DFT-PBEsol predicts that LiBSiO4 in I-4 (+1.6% isotropic strain within the (001) plane) has a calculated E_gap of 6.35 eV.
GW (G0W0@PBEsol) predicts that BN in F-43m has a calculated E_gap of 6.03 eV. When BN (F-43m) is measured, the band gap is 6.0 eV (cubic (zincblende), indirect).
LDA (VWN) predicts that NiCu2Ag in P4/mmm has a calculated E_gap of 0.00 eV.
HSE06@PBE gives KAs4O6Br in P6/mmm (fixed KAs4O6Cl cell) a calculated E_gap of 4.25 eV.
GLLB-SC predicts that cubic Rb2Se has a calculated E_gap of 5.02 eV.
DFT-r2SCAN gives fluorite-type SrCl2 in Fm-3m (at 4.5 GPa) a calculated E_gap of 5.96 eV. When SrCl2 (Fm-3m) at ambient pressure is measured, the band gap is 7.5 eV (Cl K and L2).
DFT-PBEsol gives BiScInN3 in I4mm (fixed YScInN3 cell) a calculated E_gap of 0.00 eV.
DFT-r2SCAN gives ZrTiHf2N4 in I-4m2 a calculated E_gap of 0.00 eV.
DFT-PBEsol gives HfSiC2 in R3m (+2% uniaxial strain along [0001], other dimensions held) a calculated E_gap of 1.15 eV.
DFT (LDA) predicts that FeAs2 in Pnnm (-3% uniaxial strain along [100]) has a calculated E_gap of 0.25 eV. In experiments on unstrained FeAs2 (Pnnm), the band gap is 0.22 eV.
DFT-HSE06 gives zinc-blende InP (+2% [111] uniaxial strain, lateral dimensions fixed) a calculated E_gap of 1.15 eV. As measured, unstrained InP (sphalerite, F-43m) has a band gap of 1.3 eV.
HSE06@PBE predicts that α-quartz SiO2 in P3121 has a calculated E_gap of 7.67 eV. Experiment gives it a band gap of 8.9 eV (hexagonal, direct).
HSE06@PBE gives tetragonal ZrO2 (+1% isotropic strain within the (001) plane) a calculated E_gap of 5.88 eV. When unstrained ZrO2 (tetragonal, P42/nmc) is measured, the band gap is 5.8 eV.
DFT (LDA) predicts that GaBAs2 in P-4m2 has a calculated E_gap of 0.25 eV.
DFT-HSE06 gives Hg4TeS3 in P-43m a calculated E_gap of 0.17 eV.
GLLB-SC gives InGa2N3 in P3m1 a calculated E_gap of 1.24 eV.
HSE06@PBE predicts that LiGaO2 in I41/amd (fixed LiInO2 cell) has a calculated E_gap of 3.42 eV. In experiments on LiGaO2 (Pna21), the optical gap is 5.6 eV (at an unstated temperature, on a sample made by ion exchange).
HSE06@PBE predicts that InAl2P3 in P3m1 (fixed GaAl2P3 cell) has a calculated E_gap of 1.73 eV.
GW (G0W0@PBE) predicts that MgO in Fm-3m (at 12 GPa) has a calculated E_gap of 8.05 eV. Experimentally, MgO (cubic, Fm-3m) at ambient pressure has a band gap of 7.5 eV.
DFT-r2SCAN predicts that WVC2 in P-6m2 has a calculated E_gap of 0.00 eV.
HSE06@PBE gives CuPt-ordered InGaP2 a calculated E_gap of 1.45 eV. Experiment gives InGaP2 (R3m) a band gap of 1.8 eV (spontaneously ordered sample, approximate value).
GW (G0W0@PBEsol) gives InAl3Sb4 in P-43m a calculated E_gap of 1.35 eV.
GW (G0W0@PBE) predicts that antifluorite Na2Te has a calculated E_gap of 3.52 eV.
GLLB-SC predicts that CdPbS2 in P-4m2 (fixed CdHgS2 cell) has a calculated E_gap of 1.63 eV.